- C8H16O6S4Sn (C2/c): r2SCAN+rVV10 average volume per atom 11 Å³/atom
- zirconium ruthenium antimonide Zr3Ru4Sb (R-3m): r²SCAN average volume per atom 17 Å³/atom
- ordered Zr0.5Ti0.5Sb0.5P0.5 (P-3m1): r²SCAN average volume per atom 20 Å³/atom
- LiVSeS (P63mc): r²SCAN average volume per atom 16 Å³/atom
- calcium palladium silicide Ca3Pd2Si2 (Pbcm): r²SCAN average volume per atom 22 Å³/atom
- intermetallic HfTaW14 (Cmmm): r²SCAN average volume per atom 16 Å³/atom
- radium plutonium fluoride RaPuF6 (R-3m): r2SCAN+U average volume per atom 28 Å³/atom
- Y2IrPdGa4 (Amm2): r²SCAN average volume per atom 18 Å³/atom
- magnesium iridium arsenide MgIrAs (Pnma): r²SCAN average volume per atom 16 Å³/atom
- zinc tin selenide ZnSn2Se4 (C2): r2SCAN+rVV10 average volume per atom 29 Å³/atom
- CuBi2AgO2S2 (P-4m2): r²SCAN average volume per atom 17 Å³/atom
- TbBa2SbO6 (Fm-3m): r²SCAN average volume per atom 15 Å³/atom [experiment: volume 15.09 Å³/atom (diffraction)]
- intermetallic ScMgZr (I4mm): r²SCAN average volume per atom 23 Å³/atom
- PaPuO4 (I41/amd): r²SCAN average volume per atom 13 Å³/atom
- Cs4HgAs2 (R-3m): r2SCAN+rVV10 average volume per atom 46 Å³/atom
- calcium manganese selenide Ca5MnSe6 (C2/m): r2SCAN+rVV10 average volume per atom 25 Å³/atom
- Cs2CuNbS4 (Fddd): r2SCAN+rVV10 average volume per atom 30 Å³/atom
- V3W2Mo (Cmmm): r²SCAN average volume per atom 15 Å³/atom
- HfPd2Cu (Pmmn): r²SCAN average volume per atom 15 Å³/atom
- rubidium cadmium fluoride RbCd2F6 (P-31m): r²SCAN average volume per atom 19 Å³/atom
- sodium neptunium chloride NaNp2Cl8 (C2/m): r2SCAN+U average volume per atom 30 Å³/atom
- intermetallic Mg8PdPt2 (Immm): r²SCAN average volume per atom 18 Å³/atom
- europium silicide EuSi2 (P6/mmm): r²SCAN average volume per atom 20 Å³/atom [experiment: volume 21.24 Å³/atom (diffraction)]
- intermetallic Sr2CuAu4Ga3 (P-4m2): r²SCAN average volume per atom 21 Å³/atom
- intermetallic Ca2Au4Ga3Sn (P-4m2): r²SCAN average volume per atom 21 Å³/atom
- barium yttrium nickel telluride BaYNiTe3 (C2/m): r2SCAN+rVV10 average volume per atom 30 Å³/atom
- intermetallic Sr2Ag6Zn3 (R-3c): r²SCAN average volume per atom 21 Å³/atom
- intermetallic Sc5Cu4Al (P4/mmm): r²SCAN average volume per atom 17 Å³/atom
- intermetallic Ba2PtAg2 (C2/m): r²SCAN average volume per atom 31 Å³/atom
- intermetallic Mg5In2Ga5 (C2/m): r²SCAN average volume per atom 20 Å³/atom
- ordered GaSb0.5P0.5 (P-4m2): r2SCAN+rVV10 average volume per atom 24 Å³/atom
- intermetallic Sc4IrCu3 (R-3m): r²SCAN average volume per atom 17 Å³/atom